ordered Sn0.125Si0.875 [#25], under an applied pressure of 1.5 GPa; DFT-PBEsol; lowest optical phonon at the zone centre (negative if imaginary) 70.38 cm⁻¹; mean lattice thermal conductivity at 300 K 34.19 W/(m K); mean lattice thermal conductivity at 300 K with a single isotope of each element 36.53 W/(m K)
YSeI [Pmmn]; DFT (LDA) (remark: without LO-TO splitting); top optical phonon 206 cm-1
La1 Pd1 Y1 Zn1 [#216]; PET-MAD-S 1.6 (machine-learned potential); longitudinal speed of sound in a polycrystal 3.453 km/s; transverse speed of sound in a polycrystal 1.506 km/s; elastic Debye temperature 176.7 K
ZrTiTa4Mo6 [C2/m], at 5 GPa; DFT-PBEsol; density of states within about 0.4 eV of the Fermi level 0.957 states/eV per atom
In1 Li5 O4 [#10]; DFT-r2SCAN (remark: doubtful); hole mass (harmonic mean over directions) 1.825 m_e
Ca1 Ga1 H5 [#216]; PBEsol+D3; volume 9 Å³/atom
ordered BeS0.5Se0.5 [#115]; DFT-HSE06; computed band gap 3.4 eV
C1 N2 Ru2 Ti1 [#164]; DFT-HSE06; shear modulus (Hill average) 73.56 GPa; Young's modulus (Hill average) 202.0 GPa; elastic constant C11 565.1 GPa; elastic constant C12 226.5 GPa; elastic constant C13 168.5 GPa; elastic constant C33 288.6 GPa
delafossite CuScO2 [#166]; DFT-r2SCAN; computed band gap 0.0 eV; vs observed: optical gap = 3.88 eV (3-layer polytype, powder, UV-vis absorption spectra)
O4 Sn3 Zn1 [#38], (001) in-plane biaxial strain of -2%; MACE-MPA-0+D3(BJ) (machine-learned potential); energy relative to the unstrained cell 5.836 meV/atom; mean in-plane stress, positive in tension -2.606 GPa
Al7 As4 Ga1 P3 Sb1 [#6]; DFT-r2SCAN; mean electron mass 0.31 m_e
Al2 In1 Ni3 [#166]; r²SCAN+rVV10; volume 14 Å³/atom
tetragonal SiS2 [I-42d]; PBE0-1/3; computed smallest direct gap 5.662 eV
Cs1 Fr2 H3 [#139]; DD-r²SCANH; computed band gap 4.2 eV
Cr2 Ga1 In1 O8 [#44]; SevenNet-l3i5 (machine-learned potential); lowest optical phonon at the zone centre (negative if imaginary) -143.9 cm⁻¹
C1 Ca2 Cl2 N2 [#12]; DFT-PBEsol (remark: without LO-TO splitting); top optical phonon 2061 cm-1
FeC2N2S2 [P-1]; r²SCAN+rVV10 (remark: doubtful); mean electron mass 2.48 m_e
Al1 Si1 Te1 [#166]; rev-vdW-DF2 (remark: doubtful: two programs disagree under rev-vdW-DF2); mean electron mass 0.48 m_e
As1 Zr2 [#139], under uniaxial strain of -2% in the [001] direction; DFT-PBEsol (remark: without LO-TO splitting); top optical phonon 277 cm-1
C1 Ca2 Co2 Ge2 [#12]; DFT-PBEsol; lowest optical phonon at the zone centre (negative if imaginary) 122.8 cm⁻¹
Al1 Mg1 Ni2 [#194]; HSEsol; density of states within about 0.2 eV of the Fermi level 0.336 states/eV per atom
Ge3SnO6 [R-3]; DFT-r2SCAN (remark: doubtful); lowest optical phonon at the zone centre (negative if imaginary) 28.53 cm⁻¹
Hf3 S5 Se5 Sn2 [#156]; rVV10; lowest optical phonon at the zone centre (negative if imaginary) 11.75 cm⁻¹
Cd3 Hg1 S2 Se2 [#25]; r²SCAN+D4; hole mass (harmonic mean over directions) 0.221 m_e
Al2 As2 Ga1 P1 [#156], (0001) in-plane biaxial strain of +2.4%; GFN1-xTB (tight binding); volume 23 Å³/atom
Cs1 La1 Te2 [#160]; DFT-PBEsol; elastic constant C33 47.28 GPa; elastic constant C44 14.47 GPa; Poisson's ratio (Hill average) 0.281; longitudinal speed of sound in a polycrystal 2.897 km/s; transverse speed of sound in a polycrystal 1.598 km/s; elastic Debye temperature 152.7 K
Heusler MgNi2In; DFT-r2SCAN; electrons' mean free path at 300 K 15.52 nm
F6 N1 O2 P1 [#65], under an applied pressure of 1 GPa; SevenNet-0+D3(BJ) (machine-learned potential) (remark: without LO-TO splitting); top optical phonon 2464 cm-1
C15 TaV2 [Fd-3m]; DFT-HSE06; volume 15 Å³/atom; vs observed: volume = 15.29 Å³/atom (diffraction)
As2 In5 N3 [#166]; DFT-PBEsol; volume 16 Å³/atom
In1 Na5 O4 [#10]; r²SCAN+rVV10; mean electron mass 0.30 m_e
Mg1 P2 [#33]; DFT (LDA); hole mass (harmonic mean over directions) 0.769 m_e